cubic ordered AlAs0.25P0.75 (space group P-43m, no. 215); PBEsol; atomic volume 21.0 Å3/atom
Ca4CdO5 (space group Immm); PBE (remark: doubtful: it includes the strain energy of another functional's geometry); heat of formation -2.57 eV per atom
(001) rutile SnO2 surface, d_slab = 8.0 Å; LDA; ionisation energy 6.77 eV; vs measured: SnO2 (rutile, P42/mnm): ionisation energy 8.5 eV
quartz (SiO2) (space group P3221, no. 154), (0001) surface plane, d_slab = 9.1 Å; PBEsol; calculated min. direct gap 3.780 eV; vs measured: bulk SiO2 (P42/mnm): optical gap 8.75 eV (single crystal, 290 K, optical absorption threshold)
rhombohedral ordered InSe0.5S0.5 (space group R3m, no. 160), isolated sheet, N = 2 layers; PBE+D3(BJ); cleavage energy 0.31 J m⁻²
trigonal Zr2VN3 (space group P-3m1, no. 164); r2SCAN; density of electronic states g(E) within roughly 0.4 eV on either side of the Fermi level 0.465 states/eV per atom; near-EF spin polarization 29.19 %; largest local magnetic moment (spin contribution) 1.120 μ_B
WSeTe, neutral selenium vacancy defect (VSe) in a sheet, 36 atoms per supercell; PBEsol; calculated largest eigenvalue gap in the neighborhood of the Fermi level 1.166 eV; calculated energy gap between occupied and unoccupied states 1.166 eV
zinc-blende GaP (space group F-43m), (110) surface, 5.8 Å film; PBE+D3(BJ); ionisation energy 5.38 eV; vs measured: ionisation energy 5.95 eV ((110) face)
orthorhombic BeCdO2 (space group Pmn21, no. 31); LDA; heat of formation -1.98 eV per atom
rhombohedral SnSb2Se2Te2 (space group R3m, no. 160); PBE+D3(BJ); heat of formation -0.25 eV per atom
(110) zinc-blende Si0.5Ge0.5 surface (space group F-43m, no. 216), H-capped slab of thickness 5.9 Å; PBEsol; film thickness t between the outermost non-hydrogen atom centers 3.863 angstrom; closest contact distance among atoms other than hydrogen 2.383 angstrom
W2GeSi3 (space group P4mm); PBE; heat of formation -0.22 eV per atom
trigonal InGaAlAs3 (space group P3m1, no. 156); r2SCAN; atomic volume 24.6 Å3/atom
(11-20) rhombohedral LiInO2 surface (space group R-3m, no. 166), d_slab = 6.4 Å; PBE0@PBE; calculated bandgap 3.84 eV; vs measured: LiInO2 (I41/amd): optical gap 4.0 eV (from a Tauc plot, at an unstated temperature, by diffuse reflectance, on a powder)
orthorhombic ordered Sn0.5Si0.5HfO4 (space group Pmmm, no. 47); HSE06; calculated bandgap 3.54 eV
Sb2SeTe2, neutral selenium vacancy defect (VSe) in a sheet, 35 atoms per supercell; PBEsol; vertical height h between the lowest and highest atoms 7.186 angstrom; mean outward displacement of first-shell atoms from the defect site -0.060 angstrom; maximum atomic displacement in the host lattice 0.065 angstrom
monoclinic NbMoSe4 (space group Cm, no. 8); r2SCAN+D3(BJ)-ATM; heat of formation -0.86 eV per atom
K2NiF4-type Sr2MnO4; MACE-MPA-0 (machine-learned potential) (remark: not the ground state); atomic volume 13.6 Å3/atom; vs measured: volume 12.80 Å³/atom (diffraction)
rhombohedral SnBiSbTe4 (space group R3m, no. 160), isolated sheet, 1-layer; LAK (remark: doubtful: it includes the strain energy of another functional's geometry); heat of formation -0.09 eV per atom
(100) orthorhombic YCrO3 surface (space group Pnma, no. 62), d_slab = 8.3 Å; PBEsol (remark: not the ground state); electron affinity (EA) 3.60 eV
CdHgBr4, sheet; PW91; calculated bandgap 2.15 eV
monoclinic ordered BiSbS1.5Te1.5 (space group Cm, no. 8), tin on the bismuth site (SnBi) (next to 6 S), 1-in-6 replacement; r2SCAN+D3(BJ) (remark: doubtful: it includes the strain energy of another functional's geometry); substitution energy 0.31 eV
orthorhombic InAl2N3 (space group Cmc21, no. 36); r2SCAN; calculated min. direct gap 2.780 eV
Al10InGaN12 (space group C2/m); SevenNet-l3i5 (machine-learned potential); VRH shear modulus G 137.3 GPa; E_VRH 346.9 GPa; highest Γ-point phonon frequency of the simulation cell 813.5 cm-1; mixing enthalpy with respect to C2/m Al5InN6 and C2/m Al5GaN6 6.658 meV atom⁻¹